With GGA-PBE, we obtain for an isolated sheet of CuMgCl4 a maximum spin magnetic moment on a single atom of 0.525 μB.
Calculations on NbCoSc2O6 (C2/m) with GGA-PBE yield a maximum spin magnetic moment on a single atom of 1.877 μB.
Calculations on CuNa2F4 (P21/c) (+3% uniaxial strain parallel to [010]) with GGA-PBE yield a maximum spin magnetic moment on a single atom of 0.711 μB, a strain energy per atom of 1.276 meV per atom and a σ (uniaxial, tension positive) of 1.258 GPa.
With PBE+U, we obtain for RbFeMo2O8 (P-3m1) (+3% uniaxial strain along [1-100]) a maximum spin magnetic moment on a single atom of 4.095 μB. When unstrained RbFeMo2O8 (P-3) is measured, the ordered moment is 3.9 μB (for Fe).
Calculations on Ca5Ni2Zn (I4/mcm) with GGA-PBE yield a maximum spin magnetic moment on a single atom of 0.000 μB.
Calculations on MnFCl (F-43m) with GGA-PBEsol (remark: not the ground state) yield a maximum spin magnetic moment on a single atom of 4.582 μB.
Calculations on Sr4MnVO8 (Cmmm) with r²SCAN yield a maximum spin magnetic moment on a single atom of 3.640 μB.
Calculations on Ni2Pt3CoFe2 (Pmm2) (biaxially strained by +1% in the (001) plane) with GGA-PBEsol yield a maximum spin magnetic moment on a single atom of 3.016 μB and a half-trace of the in-plane stress tensor (compression negative) of 3.207 GPa.
Calculations on Mn3K2Si5O14 (P-1) with PBE+U yield a maximum spin magnetic moment on a single atom of 4.580 μB.
With r²SCAN, we obtain for CoInSrO4 (P-6) a maximum spin magnetic moment on a single atom of 3.030 μB.
With PBE+U, we obtain for an isolated sheet of VCoS2Br2 a maximum spin magnetic moment on a single atom of 1.710 μB.
With GGA-PBE, we obtain for In6MoTa (P4/mmm) (biaxially strained by +1% in the (100) plane) a maximum spin magnetic moment on a single atom of 0.968 μB, a strain energy per atom of 1.815 meV per atom and a half-trace of the in-plane stress tensor (compression negative) of 1.331 GPa.
With GGA-PBE, we obtain for InCo4Fe2Sb (R-3m) (+2.25% [11-20]/[1-100] shear strain) a maximum spin magnetic moment on a single atom of 2.938 μB, a strain energy per atom of 1.413 meV per atom and a shearing stress of 1.465 GPa.
Calculations on FeLaCa2O6 (R-3) (-3.6% (0001) biaxial strain, out-of-plane dimension fixed) with GGA-PBE yield a maximum spin magnetic moment on a single atom of 2.280 μB, a strain energy per atom of 38.27 meV per atom and a half-trace of the in-plane stress tensor (compression negative) of -13.74 GPa.
With r²SCAN, we obtain for KCo2O3 (R-3m) a maximum spin magnetic moment on a single atom of 1.310 μB.
With HSE03, we obtain for Y3TiO6 (P-62m) a maximum spin magnetic moment on a single atom of 0.732 μB.